formula & space group & system & functional & remark & result & lab value \\
\hline
Mo5Co3Pt2 & P4/mmm & - & GGA-PBE & - & density of electronic states g(E) within roughly 0.2 eV on either side of the Fermi level 0.693 states/eV per atom & - \\
CuPt-ordered InGaSb2 & R3m & at 4 GPa & PBE+D3(BJ) & without LO-TO splitting & highest phonon wavenumber at q = 0 (without LO–TO splitting) 227 cm^-1 & - \\
Bi1 K1 O6 Zr2 & Amm2, #38 & - & SevenNet-l3i5 (machine-learned potential) & without LO-TO splitting & highest phonon wavenumber at q = 0 (without LO–TO splitting) 722 cm^-1 & - \\
Ag1 Mo1 & P2₁/m, #11 & - & PET-OMat-S (machine-learned potential) & - & Voigt–Reuss–Hill shear modulus 54.16 GPa; modulus of elasticity (Hill average) 144.4 GPa; isotropic Poisson ratio (VRH) 0.333; longitudinal wave speed c_L in a polycrystal 4.630 km/s; isotropic aggregate V_S 2.315 km/s; Θ_D (elastic) 302.2 K & - \\
SnSSe & - & sheet, -2% biaxial strain in its plane & HSE06@PBE & - & calculated bandgap 1.51 eV & - \\
ordered AlP₀.₈As₀.₂ & I4̄, #82 & - & GGA-PBEsol & - & C13 63.90 GPa; C33 123.8 GPa; C44 57.93 GPa & - \\
monoclinic barium bismuthate & C2/m, #12 & +1% (001) biaxial strain & r²SCAN & - & a-axis lattice constant 10.76 angstrom; b-axis length 6.219 angstrom; lattice parameter c 6.199 angstrom; volumetric mass density 7.795 g/cm^3; mean nearest-neighbour distance 2.266 angstrom; distance from bismuth to the closest atom in its first coordination shell 2.138 angstrom & BaBiO3 (monoclinic distorted perovskite, C2/m): a = 6.182, b = 6.136, c = 8.663 Å (ceramic, 300 K, X-ray powder diffraction, on the paper's own axes); unstrained BaBiO3 (orthorhombic): density 7.88 g/cm³ \\
Cu7 Ni1 & Fm3̄m, #225 & -0.8% (001) biaxial strain & GGA-PBEsol & - & mean atomic volume 11.1 A^3/atom & - \\
B2 Co1 Fe1 & P2₁/m, #11 & - & GGA-PBEsol & - & mean atomic volume 7.7 A^3/atom & - \\
NbMoSe4 & P-6m2 & -1.5% biaxial strain in the (0001) plane & GGA-PBEsol & - & density of electronic states g(E) within roughly 0.2 eV on either side of the Fermi level 0.464 states/eV per atom & - \\
Ge2 Sn1 Te3 & I4/mmm, #139 & - & GGA-PBE & - & calculated bandgap 0.16 eV & - \\
Ba3 Hf1 O9 Sn2 & Cmmm, #65 & - & MACE-MPA-0 (machine-learned potential) & - & mean atomic volume 14.7 A^3/atom & - \\